Within LDA, PbS in P2_1/m is found to have a volume of 27.0 Å3/atom. Experiment gives PbS (Fm-3m) a volume of 26.06 Å³/atom (250 K, diffraction).